Simulation summary

Formula	Symmetry	Case	Method	Remark	Result	experiment
orthorhombic In$_4$AlSb$_3$As$_2$	Imm2, No. 44	-	r2SCAN meta-GGA	-	crystal density 5.323 g/cm3; nearest-neighbor distance averaged over all atoms 2.658 Å; a 4.458 Å; lattice constant b 22.27 Å; unit cell dimension c 6.294 Å; average distance from the In site to its 4 nearest neighbors 2.744 Å	-
Ti2S	P63/mmc	on the lattice of Ti2Se	optB86b-vdW	-	average DOS within approximately ±0.2 eV of the Fermi level 0.826 states/eV per atom	-
MgCd2S3	P-3m1	+4.5% biaxial strain in the (0001) plane	DFT (PBEsol)	-	mean atomic volume 19.9 Å^3/atom	-
monoclinic NbS	Cm, No. 8	-	HSE12s	-	average DOS within approximately ±0.2 eV of the Fermi level 0.145 states/eV per atom	-
rhombohedral InB$_3$N$_3$As	R3m, No. 160	-	DFT-LDA	-	average DOS within approximately ±0.2 eV of the Fermi level 0.097 states/eV per atom	-
InBF4	I-42m	-	HSE06 hybrid DFT	-	formation energy from the elements -2.66 eV per atom	-
TaNiP	P63/mmc	on the lattice of HfNiP	LDA (VWN)	-	magnetic moment per atom 0.00 μ_B/atom	-
hexagonal Ti$_2$Se	P6$_3$/mmc, No. 194	-	HSE06 hybrid DFT	-	mean atomic volume 17.2 Å^3/atom	Ti2Se (Pnnm): volume = 16.46 Å³/atom (diffraction)
orthorhombic In$_5$NAs$_4$	Imm2, No. 44	-	optB86b-vdW	doubtful: it includes the strain energy of another functional's geometry	formation energy from the elements -0.07 eV per atom	-
triclinic In$_2$AlGa$_3$As$_6$	P1, No. 1	-	optB88-vdW	-	calculated minimum direct band gap 0.224 eV	-
Ba2CdWO6	I4/m	-	DFT-LDA	doubtful	hole eff. mass (directional harmonic avg.) 0.722 m_e	-
tetragonal Pd$_2$Ni$_2$GeSi	P4mm, No. 99	-	DFT-LDA	doubtful: it includes the strain energy of another functional's geometry	formation energy from the elements -0.60 eV per atom	-
SnSi7	R3m	-	r2SCAN meta-GGA	-	softest optical mode frequency at q = 0 (negative if unstable) 64.85 cm-1; direction-averaged lattice contribution to the thermal conductivity at room temperature 49.22 W/mK; 300 K lattice thermal conductivity (LTC) transverse to the c axis 63.36 W/mK; mean phonon thermal conductivity κ$_{ph}$ at room temperature, excluding phonon-isotope scattering 54.66 W/mK	-
rhombohedral PdPt$_2$Bi$_2$	R$\bar{3}$m, No. 166	ε$_{biax}$ = -2% in the (0001) plane	OFR2	-	mean atomic volume 20.7 Å^3/atom	-
hexagonal BiSeI	P6$_3$mc, No. 186	-	SCAN+rVV10	-	formation energy from the elements -0.49 eV per atom	BiSeI (Pnma): formation enthalpy = -102.4 kJ/mol (powder, 298 K, EMF with an ionic-liquid electrolyte)
tetragonal MgTl$_2$SiTe$_4$	I$\bar{4}$2m, No. 121	+3% strain along [100], no Poisson relaxation	TASK	-	calculated bandgap energy 1.69 eV	-
tetragonal Sr$_2$CaGaN$_3$	P4/mmm, No. 123	applied [110]–[001] shear of +5.4%	r2SCAN0	-	calculated minimum direct band gap 1.258 eV; energy difference ΔE with respect to the unstrained lattice 4.984 meV per atom; shear stress component 1.624 GPa	-
hexagonal Hf$_2$S	P6$_3$/mmc, No. 194	ε$_{biax}$ = +1.2% in the (10$\bar{1}$0) plane	HSE06 hybrid DFT	doubtful	average DOS within approximately ±0.2 eV of the Fermi level 0.367 states/eV per atom	-
scheelite-type LuVO$_4$	I4$_1$/a, No. 88	-	PET-OMat-S (machine-learned potential)	-	mean atomic volume 11.6 Å^3/atom	LuVO4 (I41/amd): volume = 12.80 Å³/atom (298 K, diffraction)
D022 TaAl3	I4/mmm	-	TM	-	formation energy from the elements -0.33 eV per atom	formation enthalpy = -95.3 kJ/mol (298 K, Knudsen effusion mass spectrometry)
orthorhombic ScRhCuAu	Pmmm, No. 47	-	PET-MAD-S 1.6 (machine-learned potential)	-	softest optical mode frequency at q = 0 (negative if unstable) 125.7 cm-1	-
tetragonal RhCu$_2$	I4/mmm, No. 139	-	vdW-DF2	-	mean atomic volume 14.0 Å^3/atom	-
rhombohedral GdGaO$_3$	R3c, No. 161	-	DFT (PBEsol)	-	polycrystalline P-wave velocity 5.445 km s⁻¹; polycrystalline shear wave velocity 2.975 km s⁻¹; Debye temperature from elastic wave velocities 441.2 K	-
orthorhombic Nb$_3$Cu	Cmmm, No. 65	-	r2SCAN meta-GGA	-	crystal density 8.628 g/cm3; nearest-neighbor distance averaged over all atoms 2.708 Å; a 3.453 Å; lattice constant b 4.263 Å; unit cell dimension c 8.950 Å; average distance from the Nb site to its 14 nearest neighbors 2.993 Å	-